DFT results

When the (110) surface of Ta2CN (space group Cmc21) (8.2 Å film) is calculated with HSE06, the theoretical electronic band gap is 0.0 eV. When Pb₃SSeTe (space group C2/m) is calculated with optB86b-vdW (remark: doubtful: it includes the strain energy of another functional's geometry), the ΔEf is -0.5 eV/atom. We ran r2SCAN on silver orthoarsenate (space group P4̄3n) and found that its theoretical electronic band gap is 0.0 eV. In experiments on it, the band gap is 1.55 eV (powder, diffuse reflectance). When As substituting for Sb in Hf₃Ti₇Ga₃Sb₃ (space group P6̄2m) (1 in 6) is calculated with r²SCAN+SOC (remark: doubtful: it includes the strain energy of another functional's geometry), the substitution energy E_sub is -1.1 eV.